ScBi2FeO6 (R3) by GGA-PBEsol => calculated band-gap energy 0.83 eV
CuAu-I ordered In0.5Ga0.5As (P-4m2) by HSE => calculated band-gap energy 0.40 eV; vs observed: In0.5Ga0.5As (alloy): band gap = 0.8 eV (polycrystal, 100 K, direct, n = 5e16 to 2.5e18 cm-3, photoconductivity)
Ca2TiSnO6 (P4/mmm) by HSE03 => calculated band-gap energy 3.19 eV
TiAg (Pm-3m) by MS2 => calculated band-gap energy 0.00 eV
Zr2Rh4AlAs (R-3m) by GGA-PBEsol => calculated band-gap energy 0.00 eV
W3SnSe6Te2 (P-6m2) by optB88-vdW => calculated band-gap energy 0.00 eV
Pb2SbTaO6 (Fm-3m) by GGA-PBE (remark: doubtful: the gap is so narrow that the bands may be crossed or inverted) => calculated band-gap energy 0.03 eV
Pb2TiNbSe6 (P-3m1) by LDA => calculated band-gap energy 0.00 eV
ordered Mg0.25Zn0.75O (Pm), shear strain of +1.5% between the [100] and [001] directions by LDA => calculated band-gap energy 1.21 eV; vs observed: Mg0.25Zn0.75O (alloy, P63mc): band gap = 3.83 eV (film, optical absorption)
TiSiC2 (P6_3mc), +0.8% isotropic strain within the (11-20) plane by SCAN => calculated band-gap energy 1.37 eV
In2GaAsSb2 (Imm2), +2.4% biaxial strain in the (010) plane by r²SCAN => calculated band-gap energy 0.00 eV
PdNiGe2 (Pmn2_1), under uniaxial strain of +2% in the [001] direction by LAK => calculated band-gap energy 0.00 eV
ZrHfS4 (R-3m), on the lattice of ZrTiS4 by LAK (remark: doubtful: the gap is so narrow that the bands may be crossed or inverted) => calculated band-gap energy 0.11 eV
HfWO5 (I4mm) by GGA-PBEsol => calculated band-gap energy 1.48 eV
Zn3TlPAs2 (P-6m2), +0.5% biaxial strain in the (0001) plane by optB88-vdW => calculated band-gap energy 0.00 eV
In2GaAlN4 (I-4) by PW91 => calculated band-gap energy 0.94 eV
sellaite (MgF2) by PBEsol+D3(BJ) => calculated band-gap energy 6.98 eV; vs observed: band gap = 12.2 eV
Sc2Hg3Sb4 (P-43m), external pressure of 1 GPa by HSE => calculated band-gap energy 0.94 eV
K3ZnH5 (I4/mcm) by HSE06@PBE => calculated band-gap energy 4.80 eV
TiNbC2 (R-3m) by GGA-PBE => calculated band-gap energy 0.00 eV
chalcopyrite BeSiN2, +2.4% [001] uniaxial strain, lateral dimensions fixed by PBE+D3(BJ) => calculated band-gap energy 3.57 eV
Co2NiAgAl4 (Pmmm), under uniaxial strain of -1% in the [100] direction by GGA-PBEsol => calculated band-gap energy 0.00 eV
Ga3SbN4 (P-43m), in the Ga3AlN4 lattice by r2SCAN+D3(BJ) => calculated band-gap energy 0.00 eV
Zn2SO4 (P2/c), -1.5% isotropic strain within the (001) plane by LDA => calculated band-gap energy 2.49 eV
ordered ZrSe0.75S1.25 (Cm) by PBEsol+D3(BJ)-ATM (remark: doubtful: the gap is so narrow that the bands may be crossed or inverted) => calculated band-gap energy 0.07 eV
PdSb2 (C2/c) by r²SCAN => calculated band-gap energy 0.30 eV; vs observed: PdSb2 (Pa-3): band gap = 0 eV (a metal, no gap)
B1 YN, under uniaxial strain of -4.5% in the [110] direction by r²SCAN => calculated band-gap energy 0.28 eV; vs observed: unstrained YN (Fm-3m): band gap = 1.5 eV
ordered Sn0.5Si0.5C (P3m1) by LDA => calculated band-gap energy 1.93 eV
SnHfSi2O8 (P3m1), in the SnGeSi2O8 lattice by PBE0@PBE => calculated band-gap energy 6.04 eV
rutile VO2, +2.4% equibiaxial strain in (001), other strain components zero by GGA-PBE => calculated band-gap energy 0.00 eV; vs observed: unstrained VO2 (P21/c): band gap = 0.6 eV (298 K)
Ga4Br7 (R-3m) by MS2 => calculated band-gap energy 2.32 eV
ordered In0.5Ga0.5N (P3m1) by HSE06@PBE => calculated band-gap energy 1.36 eV; vs observed: In0.5Ga0.5N (alloy, wurtzite, P63mc): band gap = 1.75 eV (film, 295 K, optical absorption)